Simulation summary

compound & symmetry & case & method & remark & result & expt. \\
\hline
rock-salt VO & Fm-3m & - & B3LYP & - & calculated band gap 3.5 eV & - \\
Na2Zn3(SeO3)4 & C2/c & - & r2SCAN0 & - & lattice constant a 12.179 Å; lattice constant b 6.684 Å; lattice constant c 14.484 Å; cell angle β 90.09 degrees & - \\
FeSi-type RuGe & - & - & RPBE & - & calculated band gap 0.1 eV & band gap = 0.15 eV (B20 cubic, ceramic, electrical resistivity) \\
CsBi3Se5 & Pnma & - & r2SCAN0 & - & calculated least direct gap 2.39 eV & - \\
CdSiO3 & P21/c & - & PBE & - & energy of formation -2.1 eV per atom & formation enthalpy = -1189 kJ/mol (monoclinic, 298 K) \\
L21 Ru$_2$MnGa & - & - & optB88-vdW & - & spin moment of Mn 2.56 μB & - \\
scheelite-type CaMoO$_4$ & I4$_1$/a & on the r2SCAN structure & G0W0@HSE06 & - & calculated band gap 6.1 eV & band gap = 4.5 eV (tetragonal scheelite, single crystal, optical absorption) \\
Pd$_3$P$_2$S$_8$ & P$\bar{3}$m1 & - & HSE06 & - & volume 26 Å³ per atom & volume = 22.54 Å³/atom (diffraction) \\
rock-salt AgCl & Fm-3m & - & B3LYP & - & lattice constant a 5.718 Å & a = 5.54 Å \\
Ni$_2$NbAl & Fm$\bar{3}$m & - & rVV10 & - & net moment 0.0 μB per atom & - \\
fluorite-type LaH$_2$ & Fm$\bar{3}$m & - & vdW-DF2 & - & lattice constant a 5.774 Å & a = 5.663 Å \\
α-BeSO$_4$ & - & - & revPBE & - & volume 13 Å³ per atom & volume = 11.59 Å³/atom (diffraction) \\
SrMn2As2 & P-3m1 & - & optB88-vdW & in its own antiferromagnetic order & net moment 0.0 μB per atom & - \\
L21 Ni$_2$TiGa & - & - & r2SCANh & - & net moment 0.2 μB per atom & - \\
FeB-type ThSi & - & - & vdW-DF-cx & - & volume 24 Å³ per atom & volume = 24.08 Å³/atom (diffraction) \\
L12 UAl$_3$ & - & - & BEEF-vdW & - & energy of formation -0.2 eV per atom & formation enthalpy = -105.4 kJ/mol (powder, 293 K, acid solution calorimetry) \\